Calculated properties

According to hybrid DFT (HSE06), hexagonal KNaTe (P6$_3$mc, No. 186) has a calculated minimum direct energy gap of 2.60 eV.

According to DFT (r2SCAN), trigonal LiMnSb (P$\bar{3}$m1, No. 164) has a maximum on-site magnetic moment of 4.15 μ_B, a net magnetization of 0.00 T and an energy of the lowest non-ferromagnetic order relative to the ferromagnetic state of -251.3 meV per magnetic atom.

At the DFT (r2SCAN) level, tetragonal GdZrH$_4$ (P4/mmm, No. 123) shows a formation energy per atom of -0.7 eV per atom.

According to DFT (PBEsol), tetragonal SrPdO$_2$ (P4/mmm, No. 123) has a mass per unit volume of 6.81 g cm⁻³ and a Fermi-level density of states of 0.62 per eV per atom.

As measured, La3InN (Pm-3m) has a volume of 26.96 Å³/atom (diffraction). At the DFT (r2SCAN) level, antiperovskite La3InN (Pm-3m) shows a mean atomic volume of 27 Å^3/atom.

At the DFT (r2SCAN) level, tetragonal NaVN$_2$ (I$\bar{4}$2d, No. 122) shows a total magnetic moment per atom of 0.0 μ_B/atom.

At the r²SCAN, for the best-conducting or the mean polarisation level, hexagonal CsSe (P6$_3$/m, No. 176) shows a threshold energy for interband transitions to give ε″ = 1 (most conductive or averaged polarisation) of 2.93 eV and a ħω_p of the lowest plasmon (most conductive polarisation or polarisation average) of 1.68 eV.

According to DFT (r2SCAN), rhombohedral Ca$_3$Ni$_7$B$_2$ (R$\bar{3}$m, No. 166) has a mass per unit volume of 5.79 g cm⁻³, an E$_{coh}$ per atom of 4.58 eV per atom and a Fermi-level density of states of 0.21 per eV per atom.

As measured, LaScO3 (Pnma) has a density of 5.786 g/cm³ (perovskite, from unit-cell volume). According to DFT (r2SCAN), orthorhombic perovskite LaScO$_3$ has a mass per unit volume of 5.78 g cm⁻³, an energy above the lowest-energy combination of other phases of -63 meV/atom and an E$_{coh}$ per atom of 7.13 eV per atom.

At the DFT (r2SCAN) level, triclinic K$_2$SnH$_2$S$_3$ (P1, No. 1) shows a formation energy per atom of -0.8 eV per atom.

According to DFT (r2SCAN), monoclinic AlGeF$_5$ (P2$_1$, No. 4) has a mass per unit volume of 3.67 g cm⁻³, an energy above the lowest-energy combination of other phases of 75 meV/atom and an E$_{coh}$ per atom of 4.77 eV per atom.

At the hybrid DFT (HSE06) level, orthorhombic K$_2$CuGaP$_2$ (Pmma, No. 51) shows a calculated minimum direct energy gap of 0.57 eV.

At the DFT (r2SCAN) level, rhombohedral Sc$_3$Mg$_5$Cu$_5$Sn$_8$ (R3m, No. 160) shows a total magnetic moment per atom of 0.0 μ_B/atom.

According to DFT (r2SCAN), Li2Cd2Zn (P4/m) has a total magnetic moment per atom of 0.0 μ_B/atom.

At the optB88-vdW level, rhombohedral Pb$_2$In$_2$Te$_3$ (R$\bar{3}$m, No. 166) shows a formation energy per atom of -0.3 eV per atom.

According to r²SCAN with spin-orbit coupling, Sb2SeI (R-3m) has an E$_{inv}$ (r2SCAN, negative for inverted bands) of -0.29 eV.

According to hybrid DFT (HSE06), K3Sb4O10(BO3) (P-1) has a calculated bandgap energy of 4.0 eV.

Experimentally, CdGa2Se4 (I-4) has a smallest direct gap of 2.32 eV (thiogallate, 300 K, allowed transition, optical). According to hybrid DFT (HSE06), defect chalcopyrite CdGa$_2$Se$_4$ has a calculated minimum direct energy gap of 2.44 eV.

According to hybrid DFT (HSE06), tetragonal Tl$_5$Se$_2$Br (I4/mcm, No. 140) has a calculated minimum direct energy gap of 0.52 eV.

In the lab, Li2Si2O5 (Ccc2) shows a refractive index of 1.547 (low-temperature form, at 589 nm, least principal value). At the r²SCAN, of the electrons alone, at long wavelengths level, orthorhombic Li$_2$Si$_2$O$_5$ (Ccc2, No. 37) shows a birefringence δ of 0.013 and a RI of 1.556.

At the DFT (r2SCAN) level, Li2TlBi3F16 (P-4) shows a mean atomic volume of 14 Å^3/atom.

At the optB86b-vdW level, monoclinic Ta$_2$TcSbS$_6$ (C2/m, No. 12) (spin-unpolarized) shows a mean atomic volume of 20 Å^3/atom.

At the PBEsol, from the optical spectrum level, RhPdSi (F-43m) (wavelength: 633, thickness: 10) shows a Drude plasma frequency of 6.34 eV.

At the DFT (r2SCAN) level, YRe2SiC (Cmcm) shows a width of the spectral range with hyperbolic behavior of 0.00 eV, a CIELAB chroma of 11, a L* colour parameter of 79, a colour coordinate a* of -3, a CIE 1976 colour parameter b* of 10 and a minimum plasma frequency over polarization directions of 2.31 eV.

At the DFT (r2SCAN) level, monoclinic Na$_2$PbO$_3$ (C2/m, No. 12) shows a B$_0$ of 78 GPa.

According to r²SCAN+rVV10, Li2CoRhO4 (R-3m) has a mass per unit volume of 5.81 g cm⁻³, an energy above the lowest-energy combination of other phases of 32 meV/atom and an E$_{coh}$ per atom of 4.78 eV per atom.

According to DFT (r2SCAN), tetragonal Sc$_2$FeH$_2$ (I4/mmm, No. 139) has a root-mean-square Fermi speed ⟨v_F²⟩^(1/2) of 2.80 10⁵ m/s.

According to the Bethe-Salpeter equation (on r²SCAN's bands, from G0W0's gap), triclinic CsNaBe$_2$Cl$_6$ (P1, No. 1) (gap: G0W0) has a calculated lowest dipole-allowed excitonic transition energy (using the G_0W_0 gap) of 8.08 eV.

At the DFT (r2SCAN) level, monoclinic MgScAl$_3$SiN$_6$ (P2$_1$, No. 4) shows a mass per unit volume of 3.30 g cm⁻³, an energy above the lowest-energy combination of other phases of 65 meV/atom and an E$_{coh}$ per atom of 5.73 eV per atom.

According to DFT (PBEsol), hexagonal TiNbC$_2$ (P6$_3$/mmc, No. 194) has a total magnetic moment per atom of 0.0 μ_B/atom.

According to DFT (r2SCAN), trigonal WRu$_2$B$_5$ (P3m1, No. 156) has a mass per unit volume of 9.68 g cm⁻³, an energy above the lowest-energy combination of other phases of 58 meV/atom, an E$_{coh}$ per atom of 6.74 eV per atom and a Fermi-level density of states of 0.18 per eV per atom.

At the DFT (LDA) level, monoclinic RbMoO$_3$F (Cm, No. 8) shows a mean atomic volume of 15 Å^3/atom.